DFT results

formula  symmetry  case  observed  functional  remark  result
Hf2O8TiV  P-1  -  -  GGA-PBEsol  -  mean Hf–neighbor distance (6 nearest neighbors) 2.066 angstrom
BiSSbTe2  C2/m  -  -  GGA-PBEsol  -  electron band mass 0.15 m0
Cs2CdHgCl6  Fm-3m  -  -  PET-OMat-S (machine-learned potential)  -  volume per atom 30.9 Å³/atom
TiMoN2  P-3m1  (10-10) surface, 7.4 Å film  -  revPBE  doubtful: it includes the strain energy of another functional's geometry  surface energy σ 1.95 J/m2
VMoN2  P63/mmc  (11-20) surface, 6.9 Å film  -  LDA  -  electron work function 4.24 eV
PbS  -  (001) film, about 12 Å thick, with Sn for the outermost Pb  -  r2SCAN+rVV10  -  valence band maximum below the vacuum level 4.71 eV
SSe3SnZr  -  sheet  -  LDA  doubtful: it includes the strain energy of another functional's geometry  mixing energy relative to isostructural ZrSnS4 and ZrSnSe4 sheets -5.551 meV atom⁻¹
As2CoIrPd2  Pmn2_1  nickel at the palladium position (NiPd) (13-fold site), x_Ni = 25%  -  RPBE  -  density of states N(E) averaged over approximately E_F ± 0.4 eV 0.488 states/eV per atom
Sb4SeTe5  C2/m  sheet, 1 layer  -  LDA  -  EA 4.65 eV
IrRu(110) surface  P4/mmm  7.7-Å-thick slab  -  LDA  -  electron work function 5.60 eV
Co3Fe6Ni2Pd  Cmmm  neutral palladium on the iron site (PdFe) (next to 4 Co, 4 Fe, 2 Ni and 2 Pd), cell size N_atoms = 24  -  GGA-PBEsol  -  density of states N(E) averaged over approximately E_F ± 0.4 eV 1.015 states/eV per atom; spin polarisation of the electronic states near the Fermi level -38.45 %; net spin magnetization integrated over the cell 41.48 Bohr magnetons; maximum atom-resolved spin moment 2.706 Bohr magnetons
Al3Cu2Ir  Cmmm  -  -  rSCAN  -  density of states N(E) averaged over approximately E_F ± 0.4 eV 0.234 states/eV per atom
MgO3Zn2  P3m1  neutral magnesium on the zinc site (MgZn) (site 3 of 4), cell size N_atoms = 36  MgO3Zn2 (alloy, P63mc): band gap 3.99 eV (film, optical transmission)  PBE0@PBE  -  calculated largest eigenvalue gap in the neighborhood of the Fermi level 3.991 eV; calculated E_gap (HOMO-LUMO) 3.991 eV
rock-salt NZr  Fm-3m  neutral zirconium-site vacancy (VZr), cell size N_atoms = 32  -  GGA-PBE  -  density of states N(E) averaged over approximately E_F ± 0.4 eV 0.327 states/eV per atom
MoN2Ta  P-3m1  -  -  LDA  -  lattice parameter a 2.849 angstrom; c 5.694 angstrom
HfO8Ti2V  P-1  -  -  PW91  doubtful  density of states N(E) averaged over approximately E_F ± 0.4 eV 0.283 states/eV per atom; spin polarisation of the electronic states near the Fermi level 90.45 %
ThCr2Si2-type Ir2Si2Y(100) surface  -  6.0-Å-thick slab  -  GGA-PBE  doubtful  density of states N(E) averaged over approximately E_F ± 0.2 eV 0.485 states/eV per atom
wurtzite AlAs(10-10) surface  P6_3mc  14.0-Å-thick slab  AlAs (F-43m): ionisation energy 6 eV  r²SCAN  -  valence band maximum below the vacuum level 5.59 eV
MgN2Si(11-20) surface  R3m  7.7-Å-thick slab  -  HSE06@PBE  -  EA 2.88 eV
Sn2GeSi  C2/m  (110) surface, 18.3 Å film, hydrogen-capped  -  revPBE  -  EA 3.96 eV
Cd2O4Si(010) surface  Pbam  4.9-Å-thick slab  -  PBEsol+D3  doubtful: it includes the strain energy of another functional's geometry  surface energy σ 1.78 J/m2
Ca3BN3  P4/mmm  (110) surface, 5.1 Å film  -  GGA-PBE  -  average nearest-neighbor distance 1.881 angstrom; film thickness t from the outermost nuclear positions 2.501 angstrom; closest atom–atom distance 1.362 angstrom
GeSbTi  P4/nmm  -  volume 18.76 Å³/atom (295 K, diffraction)  SevenNet-0 (machine-learned potential)  -  volume per atom 19.1 Å³/atom
BiS3Sb  -  lead at the bismuth position (PbBi) in a sheet, 1 in every 4 substituted  -  r²SCAN  -  ΔE_sub 0.29 eV